Ag₃Ga₂ [P3̄m1, trigonal] / HSE06 hybrid DFT (remark: without LO-TO splitting) / highest phonon wavenumber at q = 0 (without LO–TO splitting): 190 cm⁻¹
Ir₆Al₂B [Fm3̄m, cubic] / DFT (PBEsol) (remark: without LO-TO splitting) / highest phonon wavenumber at q = 0 (without LO–TO splitting): 758 cm⁻¹
half-Heusler TiPtGe, biaxially strained by +1.6% in the (001) plane, cell otherwise fixed / r2SCAN meta-GGA (remark: without LO-TO splitting) / highest phonon wavenumber at q = 0 (without LO–TO splitting): 237 cm⁻¹
BeCu2SnSeS3 [P1], at 10 GPa / r2SCAN meta-GGA (remark: without LO-TO splitting) / highest phonon wavenumber at q = 0 (without LO–TO splitting): 603 cm⁻¹
Cd3ZnTe4 [P3m1] / DFT (PBEsol) (remark: without LO-TO splitting) / highest phonon wavenumber at q = 0 (without LO–TO splitting): 180 cm⁻¹
AlGa2PAs2 [I-4m2] / DFT-LDA (remark: without LO-TO splitting) / highest phonon wavenumber at q = 0 (without LO–TO splitting): 396 cm⁻¹
NiCo3 [Pm-3m] / PET-OMat-S (machine-learned potential) (remark: without LO-TO splitting) / highest phonon wavenumber at q = 0 (without LO–TO splitting): 251 cm⁻¹
stannite copper cadmium germanium selenide [I4̄2m, tetragonal], -0.8% strain applied along the [100] axis / r2SCAN meta-GGA (remark: without LO-TO splitting) / highest phonon wavenumber at q = 0 (without LO–TO splitting): 264 cm⁻¹; vs lab value: unstrained Cu2CdGeSe4 (Pmn21): highest zone-centre phonon 277 cm⁻¹ (powder, 295 K, micro-Raman)